Simulation summary

We ran DFT (PBEsol) on BeSiSb2 (I-42d, No. 122) (temperature: 300) and found that its κ_L in the highest-conductivity direction (BTE, PBEsol, 300 K) is 68.76 W/mK, its average lattice thermal conductivity of the isotopically pure crystal at 300 K (BTE, PBEsol) is 74.34 W/mK, its relative contribution of four-phonon processes to the scattering of heat-carrying modes at 300 K, from the Boltzmann transport equation with the PBEsol functional is 20.5 %, its phonon mean free path at 50% cumulative lattice thermal conductivity at 300 K (BTE, PBEsol) is 363.9 nm, its PBEsol lattice thermal conductivity κ_a at T = 300 K from the Peierls–Boltzmann equation is 68.76 W/mK and its BTE-calculated LTC parallel to the b axis at 300 K using the PBEsol functional is 68.76 W/mK.
We ran DFT (PBEsol) on ScInO3 (P63cm) (temperature: 300) and found that its κ_L in the highest-conductivity direction (BTE, PBEsol, 300 K) is 3.08 W/mK, its average lattice thermal conductivity of the isotopically pure crystal at 300 K (BTE, PBEsol) is 2.28 W/mK, its relative contribution of four-phonon processes to the scattering of heat-carrying modes at 300 K, from the Boltzmann transport equation with the PBEsol functional is 14.4 %, its phonon mean free path at 50% cumulative lattice thermal conductivity at 300 K (BTE, PBEsol) is 17.0 nm, its PBEsol lattice thermal conductivity κ_a at T = 300 K from the Peierls–Boltzmann equation is 1.85 W/mK and its BTE-calculated LTC parallel to the b axis at 300 K using the PBEsol functional is 1.85 W/mK.
When MgZnO2 (P3m1) (temperature: 300) is calculated with DFT (PBEsol), the κ_L in the highest-conductivity direction (BTE, PBEsol, 300 K) is 46.65 W/mK, the average lattice thermal conductivity of the isotopically pure crystal at 300 K (BTE, PBEsol) is 45.42 W/mK, the relative contribution of four-phonon processes to the scattering of heat-carrying modes at 300 K, from the Boltzmann transport equation with the PBEsol functional is 7.7 %, the phonon mean free path at 50% cumulative lattice thermal conductivity at 300 K (BTE, PBEsol) is 73.7 nm, the PBEsol lattice thermal conductivity κ_a at T = 300 K from the Peierls–Boltzmann equation is 46.65 W/mK and the BTE-calculated LTC parallel to the b axis at 300 K using the PBEsol functional is 46.65 W/mK.
We ran DFT (PBEsol) on Zn2CdMg2S5 (I-4m2, No. 119) (temperature: 300) and found that its κ_L in the highest-conductivity direction (BTE, PBEsol, 300 K) is 9.89 W/mK, its average lattice thermal conductivity of the isotopically pure crystal at 300 K (BTE, PBEsol) is 8.91 W/mK, its relative contribution of four-phonon processes to the scattering of heat-carrying modes at 300 K, from the Boltzmann transport equation with the PBEsol functional is 15.0 %, its phonon mean free path at 50% cumulative lattice thermal conductivity at 300 K (BTE, PBEsol) is 82.3 nm, its PBEsol lattice thermal conductivity κ_a at T = 300 K from the Peierls–Boltzmann equation is 9.89 W/mK and its BTE-calculated LTC parallel to the b axis at 300 K using the PBEsol functional is 9.89 W/mK.
When Al2MgO4 spinel (Fd-3m, No. 227) (temperature: 300) is calculated with DFT (PBEsol), the κ_L in the highest-conductivity direction (BTE, PBEsol, 300 K) is 33.19 W/mK, the average lattice thermal conductivity of the isotopically pure crystal at 300 K (BTE, PBEsol) is 33.65 W/mK, the relative contribution of four-phonon processes to the scattering of heat-carrying modes at 300 K, from the Boltzmann transport equation with the PBEsol functional is 2.8 %, the phonon mean free path at 50% cumulative lattice thermal conductivity at 300 K (BTE, PBEsol) is 84.6 nm, the PBEsol lattice thermal conductivity κ_a at T = 300 K from the Peierls–Boltzmann equation is 33.19 W/mK and the BTE-calculated LTC parallel to the b axis at 300 K using the PBEsol functional is 33.19 W/mK. In the lab, it shows a thermal conductivity of 14.6 W/(m K) (spinel, 298 K).
We ran DFT (PBEsol) on chalcopyrite GaAgSe2 (I-42d, No. 122) (temperature: 300) and found that its κ_L in the highest-conductivity direction (BTE, PBEsol, 300 K) is 1.07 W/mK, its average lattice thermal conductivity of the isotopically pure crystal at 300 K (BTE, PBEsol) is 1.06 W/mK, its relative contribution of four-phonon processes to the scattering of heat-carrying modes at 300 K, from the Boltzmann transport equation with the PBEsol functional is 32.4 %, its phonon mean free path at 50% cumulative lattice thermal conductivity at 300 K (BTE, PBEsol) is 11.2 nm, its PBEsol lattice thermal conductivity κ_a at T = 300 K from the Peierls–Boltzmann equation is 1.07 W/mK and its BTE-calculated LTC parallel to the b axis at 300 K using the PBEsol functional is 1.07 W/mK. As measured, it has a thermal conductivity of 1.1 W/(m K) (single crystal, in the basal plane).
When chalcopyrite CdSiAs2 (temperature: 300) is calculated with DFT (PBEsol), the κ_L in the highest-conductivity direction (BTE, PBEsol, 300 K) is 6.69 W/mK, the average lattice thermal conductivity of the isotopically pure crystal at 300 K (BTE, PBEsol) is 6.51 W/mK, the relative contribution of four-phonon processes to the scattering of heat-carrying modes at 300 K, from the Boltzmann transport equation with the PBEsol functional is 16.8 %, the phonon mean free path at 50% cumulative lattice thermal conductivity at 300 K (BTE, PBEsol) is 172.3 nm, the PBEsol lattice thermal conductivity κ_a at T = 300 K from the Peierls–Boltzmann equation is 6.69 W/mK and the BTE-calculated LTC parallel to the b axis at 300 K using the PBEsol functional is 6.69 W/mK.
When BeGeAs2 (I-42d, No. 122) (temperature: 300) is calculated with DFT (PBEsol), the κ_L in the highest-conductivity direction (BTE, PBEsol, 300 K) is 43.08 W/mK, the average lattice thermal conductivity of the isotopically pure crystal at 300 K (BTE, PBEsol) is 44.14 W/mK, the relative contribution of four-phonon processes to the scattering of heat-carrying modes at 300 K, from the Boltzmann transport equation with the PBEsol functional is 7.0 %, the phonon mean free path at 50% cumulative lattice thermal conductivity at 300 K (BTE, PBEsol) is 525.7 nm, the PBEsol lattice thermal conductivity κ_a at T = 300 K from the Peierls–Boltzmann equation is 43.08 W/mK and the BTE-calculated LTC parallel to the b axis at 300 K using the PBEsol functional is 43.08 W/mK.
We ran DFT (PBEsol) on Bi2Mg2Sr (P-3m1, No. 164) (temperature: 300) and found that its κ_L in the highest-conductivity direction (BTE, PBEsol, 300 K) is 4.39 W/mK, its average lattice thermal conductivity of the isotopically pure crystal at 300 K (BTE, PBEsol) is 4.34 W/mK, its relative contribution of four-phonon processes to the scattering of heat-carrying modes at 300 K, from the Boltzmann transport equation with the PBEsol functional is 12.9 %, its phonon mean free path at 50% cumulative lattice thermal conductivity at 300 K (BTE, PBEsol) is 33.1 nm, its PBEsol lattice thermal conductivity κ_a at T = 300 K from the Peierls–Boltzmann equation is 4.27 W/mK and its BTE-calculated LTC parallel to the b axis at 300 K using the PBEsol functional is 4.27 W/mK.
We ran DFT (PBEsol) on La3NTe3 (Pnma) (temperature: 300) and found that its κ_L in the highest-conductivity direction (BTE, PBEsol, 300 K) is 1.76 W/mK, its average lattice thermal conductivity of the isotopically pure crystal at 300 K (BTE, PBEsol) is 1.09 W/mK, its relative contribution of four-phonon processes to the scattering of heat-carrying modes at 300 K, from the Boltzmann transport equation with the PBEsol functional is 4.7 %, its phonon mean free path at 50% cumulative lattice thermal conductivity at 300 K (BTE, PBEsol) is 13.0 nm, its PBEsol lattice thermal conductivity κ_a at T = 300 K from the Peierls–Boltzmann equation is 0.69 W/mK and its BTE-calculated LTC parallel to the b axis at 300 K using the PBEsol functional is 1.76 W/mK.
We ran DFT (PBEsol) on chalcopyrite AlCuS2 (temperature: 300, grain: 20) and found that its κ_L in the highest-conductivity direction (BTE, PBEsol, 300 K) is 8.35 W/mK, its average lattice thermal conductivity of the isotopically pure crystal at 300 K (BTE, PBEsol) is 8.12 W/mK, its relative contribution of four-phonon processes to the scattering of heat-carrying modes at 300 K, from the Boltzmann transport equation with the PBEsol functional is 14.9 %, its phonon mean free path at 50% cumulative lattice thermal conductivity at 300 K (BTE, PBEsol) is 281.7 nm, its PBEsol lattice thermal conductivity κ_a at T = 300 K from the Peierls–Boltzmann equation is 7.96 W/mK and its BTE-calculated LTC parallel to the b axis at 300 K using the PBEsol functional is 7.96 W/mK.
We ran DFT (PBEsol) on Sc2GeTe4 (C2/m, No. 12) (temperature: 300) and found that its κ_L in the highest-conductivity direction (BTE, PBEsol, 300 K) is 2.08 W/mK, its average lattice thermal conductivity of the isotopically pure crystal at 300 K (BTE, PBEsol) is 1.64 W/mK, its relative contribution of four-phonon processes to the scattering of heat-carrying modes at 300 K, from the Boltzmann transport equation with the PBEsol functional is 9.0 %, its phonon mean free path at 50% cumulative lattice thermal conductivity at 300 K (BTE, PBEsol) is 12.5 nm, its PBEsol lattice thermal conductivity κ_a at T = 300 K from the Peierls–Boltzmann equation is 1.43 W/mK and its BTE-calculated LTC parallel to the b axis at 300 K using the PBEsol functional is 2.08 W/mK.
When Ca4Ti3SnSi4O20 (P-1) (temperature: 300) is calculated with DFT (PBEsol), the κ_L in the highest-conductivity direction (BTE, PBEsol, 300 K) is 2.30 W/mK, the average lattice thermal conductivity of the isotopically pure crystal at 300 K (BTE, PBEsol) is 2.14 W/mK, the relative contribution of four-phonon processes to the scattering of heat-carrying modes at 300 K, from the Boltzmann transport equation with the PBEsol functional is 12.0 %, the phonon mean free path at 50% cumulative lattice thermal conductivity at 300 K (BTE, PBEsol) is 3.7 nm, the PBEsol lattice thermal conductivity κ_a at T = 300 K from the Peierls–Boltzmann equation is 2.18 W/mK and the BTE-calculated LTC parallel to the b axis at 300 K using the PBEsol functional is 2.19 W/mK.
We ran DFT (PBEsol) on Hg3MgS4 (I-42m, No. 121) (temperature: 300) and found that its κ_L in the highest-conductivity direction (BTE, PBEsol, 300 K) is 0.91 W/mK, its average lattice thermal conductivity of the isotopically pure crystal at 300 K (BTE, PBEsol) is 0.90 W/mK, its relative contribution of four-phonon processes to the scattering of heat-carrying modes at 300 K, from the Boltzmann transport equation with the PBEsol functional is 42.6 %, its phonon mean free path at 50% cumulative lattice thermal conductivity at 300 K (BTE, PBEsol) is 38.3 nm, its PBEsol lattice thermal conductivity κ_a at T = 300 K from the Peierls–Boltzmann equation is 0.88 W/mK and its BTE-calculated LTC parallel to the b axis at 300 K using the PBEsol functional is 0.88 W/mK.
When CuHg2AlS4 (I-4) (temperature: 300) is calculated with DFT (PBEsol), the κ_L in the highest-conductivity direction (BTE, PBEsol, 300 K) is 1.30 W/mK, the average lattice thermal conductivity of the isotopically pure crystal at 300 K (BTE, PBEsol) is 1.26 W/mK, the relative contribution of four-phonon processes to the scattering of heat-carrying modes at 300 K, from the Boltzmann transport equation with the PBEsol functional is 34.4 %, the phonon mean free path at 50% cumulative lattice thermal conductivity at 300 K (BTE, PBEsol) is 65.6 nm, the PBEsol lattice thermal conductivity κ_a at T = 300 K from the Peierls–Boltzmann equation is 1.30 W/mK and the BTE-calculated LTC parallel to the b axis at 300 K using the PBEsol functional is 1.30 W/mK.
When Sr4Ti3O10 (I4/mmm) (temperature: 300) is calculated with DFT (PBEsol), the κ_L in the highest-conductivity direction (BTE, PBEsol, 300 K) is 4.19 W/mK, the average lattice thermal conductivity of the isotopically pure crystal at 300 K (BTE, PBEsol) is 3.38 W/mK, the relative contribution of four-phonon processes to the scattering of heat-carrying modes at 300 K, from the Boltzmann transport equation with the PBEsol functional is 17.4 %, the phonon mean free path at 50% cumulative lattice thermal conductivity at 300 K (BTE, PBEsol) is 1.7 nm, the PBEsol lattice thermal conductivity κ_a at T = 300 K from the Peierls–Boltzmann equation is 1.75 W/mK and the BTE-calculated LTC parallel to the b axis at 300 K using the PBEsol functional is 4.19 W/mK.
We ran DFT (PBEsol) on Li4Sr2MgSi2N6 (C2/m) (temperature: 300) and found that its κ_L in the highest-conductivity direction (BTE, PBEsol, 300 K) is 4.23 W/mK, its average lattice thermal conductivity of the isotopically pure crystal at 300 K (BTE, PBEsol) is 3.24 W/mK, its relative contribution of four-phonon processes to the scattering of heat-carrying modes at 300 K, from the Boltzmann transport equation with the PBEsol functional is 9.0 %, its phonon mean free path at 50% cumulative lattice thermal conductivity at 300 K (BTE, PBEsol) is 17.8 nm, its PBEsol lattice thermal conductivity κ_a at T = 300 K from the Peierls–Boltzmann equation is 3.32 W/mK and its BTE-calculated LTC parallel to the b axis at 300 K using the PBEsol functional is 2.83 W/mK.
We ran DFT (PBEsol) on chalcopyrite GaAgS2 (I-42d, No. 122) (temperature: 300) and found that its κ_L in the highest-conductivity direction (BTE, PBEsol, 300 K) is 1.44 W/mK, its average lattice thermal conductivity of the isotopically pure crystal at 300 K (BTE, PBEsol) is 1.39 W/mK, its relative contribution of four-phonon processes to the scattering of heat-carrying modes at 300 K, from the Boltzmann transport equation with the PBEsol functional is 30.9 %, its phonon mean free path at 50% cumulative lattice thermal conductivity at 300 K (BTE, PBEsol) is 17.9 nm, its PBEsol lattice thermal conductivity κ_a at T = 300 K from the Peierls–Boltzmann equation is 1.44 W/mK and its BTE-calculated LTC parallel to the b axis at 300 K using the PBEsol functional is 1.44 W/mK. When GaAgS2 (I-42d) is measured, the thermal conductivity is 1.5 W/(m K) (in the basal plane, 300 K).
When Ba2B4Se13 (P21/c, No. 14) (temperature: 300) is calculated with DFT (PBEsol), the κ_L in the highest-conductivity direction (BTE, PBEsol, 300 K) is 0.74 W/mK, the average lattice thermal conductivity of the isotopically pure crystal at 300 K (BTE, PBEsol) is 0.54 W/mK, the relative contribution of four-phonon processes to the scattering of heat-carrying modes at 300 K, from the Boltzmann transport equation with the PBEsol functional is 7.4 % and the phonon mean free path at 50% cumulative lattice thermal conductivity at 300 K (BTE, PBEsol) is 15.6 nm.
We ran DFT (PBEsol) on HgMg3Te4 (P-43m, No. 215) (temperature: 300) and found that its κ_L in the highest-conductivity direction (BTE, PBEsol, 300 K) is 2.20 W/mK, its average lattice thermal conductivity of the isotopically pure crystal at 300 K (BTE, PBEsol) is 2.23 W/mK, its relative contribution of four-phonon processes to the scattering of heat-carrying modes at 300 K, from the Boltzmann transport equation with the PBEsol functional is 25.2 %, its phonon mean free path at 50% cumulative lattice thermal conductivity at 300 K (BTE, PBEsol) is 27.1 nm, its PBEsol lattice thermal conductivity κ_a at T = 300 K from the Peierls–Boltzmann equation is 2.20 W/mK and its BTE-calculated LTC parallel to the b axis at 300 K using the PBEsol functional is 2.20 W/mK.
We ran DFT (PBEsol) on ilmenite SnZnO3 (temperature: 300) and found that its κ_L in the highest-conductivity direction (BTE, PBEsol, 300 K) is 6.68 W/mK, its average lattice thermal conductivity of the isotopically pure crystal at 300 K (BTE, PBEsol) is 6.31 W/mK, its relative contribution of four-phonon processes to the scattering of heat-carrying modes at 300 K, from the Boltzmann transport equation with the PBEsol functional is 13.0 %, its phonon mean free path at 50% cumulative lattice thermal conductivity at 300 K (BTE, PBEsol) is 42.5 nm, its PBEsol lattice thermal conductivity κ_a at T = 300 K from the Peierls–Boltzmann equation is 6.68 W/mK and its BTE-calculated LTC parallel to the b axis at 300 K using the PBEsol functional is 6.68 W/mK.
When GaGeO3 (P-31m) (temperature: 300) is calculated with DFT (PBEsol), the κ_L in the highest-conductivity direction (BTE, PBEsol, 300 K) is 26.73 W/mK, the average lattice thermal conductivity of the isotopically pure crystal at 300 K (BTE, PBEsol) is 24.15 W/mK, the relative contribution of four-phonon processes to the scattering of heat-carrying modes at 300 K, from the Boltzmann transport equation with the PBEsol functional is 3.5 %, the phonon mean free path at 50% cumulative lattice thermal conductivity at 300 K (BTE, PBEsol) is 170.3 nm, the PBEsol lattice thermal conductivity κ_a at T = 300 K from the Peierls–Boltzmann equation is 26.73 W/mK and the BTE-calculated LTC parallel to the b axis at 300 K using the PBEsol functional is 26.73 W/mK.
When Cd2Zn2Te3Se (C2) (temperature: 300) is calculated with DFT (PBEsol), the κ_L in the highest-conductivity direction (BTE, PBEsol, 300 K) is 4.87 W/mK, the average lattice thermal conductivity of the isotopically pure crystal at 300 K (BTE, PBEsol) is 4.83 W/mK, the relative contribution of four-phonon processes to the scattering of heat-carrying modes at 300 K, from the Boltzmann transport equation with the PBEsol functional is 18.7 %, the phonon mean free path at 50% cumulative lattice thermal conductivity at 300 K (BTE, PBEsol) is 127.4 nm, the PBEsol lattice thermal conductivity κ_a at T = 300 K from the Peierls–Boltzmann equation is 4.62 W/mK and the BTE-calculated LTC parallel to the b axis at 300 K using the PBEsol functional is 4.82 W/mK.